Calculated properties

[SevenNet-l3i5 (machine-learned potential)] LaCoAs (space group I41md, tetragonal): enthalpy of formation = -0.88 eV atom⁻¹
[r²SCAN] Cr4Co2CAs (space group P-3m1, trigonal): atomic volume = 11.0 A^3/atom
[PET-OMAD-S (machine-learned potential)] BiSbSe3 (space group C2/m, monoclinic) (remark: doubtful: it relaxed to a cell whose proportions differ from the given one's by over 8%): bulk elastic modulus = 26 GPa
[rVV10] CrSeBr (space group C2/m, monoclinic), up-up-down magnetic order: maximum local spin moment = 2.738 μ_B, total energy with respect to the solution started from parallel spins = 47.65 meV per Cr atom
[SOGGA11] pseudobrookite Sc2TiO5: calculated electronic band gap = 3.30 eV
[r²SCAN] Ti2Ru5 (space group R-3m): atomic volume = 14.4 A^3/atom
[r²SCAN] Co3Mo3Pt2 (space group Pmm2, orthorhombic): net magnetization = 0.46 μB/atom
[HSE06] CoC4N2H4Br2 (space group Cmmm, orthorhombic) (remark: doubtful: it includes the strain energy of another functional's geometry): enthalpy of formation = -0.27 eV atom⁻¹
[MS-PBEl] Mg2Cd5STe6 (space group Cm, monoclinic) (remark: doubtful: it includes the strain energy of another functional's geometry): enthalpy of formation = -0.61 eV atom⁻¹
[PBEsol] RuAl3 (space group P63/mmc, hexagonal): mean density of states in a window of roughly ±0.2 eV centred on EF = 0.261 states/eV per atom
[r²SCAN] Sn2HgZnS4 (space group R3m, rhombohedral): enthalpy of formation = -0.36 eV atom⁻¹
[HSE06] Zr4Ir4Si3Ge (space group Pm, monoclinic): mean density of states in a window of roughly ±0.4 eV centred on EF = 0.419 states/eV per atom
[HSE03] CaCo2As2 (space group I4/mmm, tetragonal), using the YCo2As2 cell parameters: calculated electronic band gap = 0.00 eV
[HSEsol] V2NbCu3 (space group P4/mmm, tetragonal): mean density of states in a window of roughly ±0.2 eV centred on EF = 0.707 states/eV per atom, modulus of rigidity (Hill average) = 59.17 GPa, isotropic Young's modulus in the Voigt–Reuss–Hill (VRH) scheme = 160.3 GPa, C11 = 299.6 GPa, C12 = 113.8 GPa, C13 = 143.4 GPa
[PBEsol] VRuCu2 (space group P4/mmm, tetragonal) (remark: without LO-TO splitting): highest Γ-point phonon frequency = 266 cm-1
[PBEsol] CaSn4Se5 (space group R-3m, rhombohedral), strained +1.2% in shear between [0001] and [11-20]: energy difference ΔE with respect to the unstrained lattice = 0.575 meV/atom, shear stress = 0.581 GPa
[HSE06] Ti2STe3 (space group Pm, monoclinic) (remark: doubtful: it includes the strain energy of another functional's geometry): enthalpy of formation = -0.98 eV atom⁻¹
[MS-B86bl] Sr6In2O (space group Fm-3m, cubic), -1% [111] uniaxial strain: calculated electronic band gap = 0.00 eV
[PET-OMAD-S (machine-learned potential)] Nb3Se (space group Pm-3n, cubic): aggregate compressional wave velocity VP = 5.473 km s⁻¹, isotropic aggregate VS = 3.007 km s⁻¹, Debye temperature from elastic constants = 391.1 K
[LDA] Ti2Ir6B (space group Fm-3m, cubic) (remark: doubtful: it includes the strain energy of another functional's geometry): enthalpy of formation = -0.73 eV atom⁻¹
[r²SCAN] thortveitite-type In2Si2O7, +1.6% [001] uniaxial strain: atomic volume = 12.1 A^3/atom [expt.: unstrained In2Si2O7 (C2/m): volume 11.89 Å³/atom (300 K, diffraction)]
[r²SCAN] rhombohedral perovskite LaCrO3: maximum local spin moment = 2.743 μ_B [expt.: LaCrO3 (Pnma): ordered moment 2.49 μB (powder, for Cr, neutron diffraction)]
[HSE06] TaIr3 (space group Pmmn, orthorhombic): enthalpy of formation = -0.73 eV atom⁻¹
[MACE-MPA-0 (machine-learned potential)] TiCo6Ge6 (space group P6/mmm, hexagonal), -2% [11-20] uniaxial strain: atomic volume = 13.0 A^3/atom